formula; symmetry; functional; volume [Å^3/atom]; experiment
CaSmHf3N5; P63mc; r2SCAN meta-GGA; 13.0; -
NdRuGe; P4/nmm; r2SCAN meta-GGA; 21.2; -
Zr4Ta4N11; P-1; r2SCAN meta-GGA; 13.9; -
Fe₄BSb₂; I4/mcm; r2SCAN meta-GGA; 14.4; -
VMn₄Co₁₄; P1̄; r2SCAN meta-GGA; 11.5; -
Ba4Cu5Ag; R3m; r2SCAN meta-GGA; 30.0; -
CaLaAlHfO6; Pc; r2SCAN meta-GGA; 11.9; -
CaHgCdF₆; P6̄; r2SCAN+rVV10; 12.0; -
Cu19O20; P-1; r2SCAN+U+rVV10; 10.4; -
NaLi₃Mg₄Sb₄; P4̄3m; r2SCAN+rVV10; 25.0; -
Cd5(BO3)2F4; P21/c; HSE06 hybrid DFT; 12.9; -
Pb₈Tb₁₈TiI₁₈; Cm; r2SCAN+rVV10; 35.2; -
Zr₆GeTa₂O₁₈; C2/c; r2SCAN meta-GGA; 12.1; -
CaNdNiTaO6; P21; r2SCAN+U; 12.1; -
SrZr₄C₄O; P4/nmm; r2SCAN meta-GGA; 13.8; -
PbTiGe₄O₁₂; P3̄1m; r2SCAN+rVV10; 10.1; -
TiO(NO₃)₂; C2/c; r2SCAN+U+rVV10; 13.3; -
LaPaO₄; I4₁/amd; DFT (PBEsol); 13.7; -
TaTe₂; R3m; r2SCAN+D4; 28.0; TaTe2 (C2/m): volume = 26.32 Å³/atom (diffraction)
Ba2MgH2O2; I4/mmm; HSE06 hybrid DFT; 15.2; -
La₂WO₆; C2/c; r2SCAN meta-GGA; 14.7; La2WO6 (Pmn21): volume = 15.04 Å³/atom (298 K, diffraction)
Ba₂Sr₂GeTe₂; Fdd2; r2SCANh; 37.4; -
BaGa2Si4Te12; I422; DFT (PBEsol); 34.2; -
Bi₈Mo₇Se₁₄S₁₂; R3; r2SCAN+rVV10; 24.8; -
SrBe₃O₄; P6̄2c; HSEsol; 9.9; volume = 10.21 Å³/atom (diffraction)
AgCu₂SbSe₄; I4̄2m; r2SCAN+rVV10; 23.8; -
Li₂Ca₆NiCu₃As₆; P6̄2m; BEEF-vdW; 20.8; -
Bi2S3; P63mc; rev-vdW-DF2; 26.4; Bi2S3 (Pnma): volume = 24.91 Å³/atom (diffraction)
Re₄CN; P6̄m2; DFT (PBEsol); 11.3; -
OsTe₂; Pa3̄; r2SCAN+rVV10; 22.0; volume = 21.81 Å³/atom (diffraction)
Ca23YW7AtO48; P-1; r2SCANh; 12.9; -
RbHf₃TiN₅; P3m1; r2SCAN meta-GGA; 13.3; -